DFT results

Mg₄Te₃Se in P4̄m2; HSE06; calculated band gap 3.06 eV
LaGe₅ in Immm; GGA-PBEsol; calculated band gap 0.00 eV [lab value: band gap = 0 eV (a metal, no gap)]
NaY2Hf4C2N5 in R-3m; HSE06; calculated band gap 0.92 eV
Li₃AgNb₄O₁₂ in Im3̄; HSE06; calculated band gap 3.33 eV